DFT results

compound, symmetry, case, measured, method, remark, volume [Å³ per atom]
Ca3SiO, Imma, +1% biaxial strain in the (001) plane, unstrained Ca3SiO (Pnma): volume = 20.98 Å³/atom (diffraction), PBE, -, 21
ordered In₀.₄Ga₀.₆N, R3m, -, -, GFN1-xTB (tight binding), -, 14
rhombohedral Sb, R3̄m, under 1.5 GPa, Sb (R-3m) at ambient pressure: volume = 30.20 Å³/atom (diffraction), PET-OMat-S (machine-learned potential), -, 31
NaLiGe2Ta2O10, C2, -, -, PBEsol, -, 12
Pb2TiO4, I4/mmm, -, -, WC, -, 14
MnFe₂Ge, R3̄m, (0001)-plane biaxial strain: +3%, -, PBE, doubtful, 12
HfZrC2, P4/mmm, -, -, PET-MAD-S 1.6 (machine-learned potential), -, 13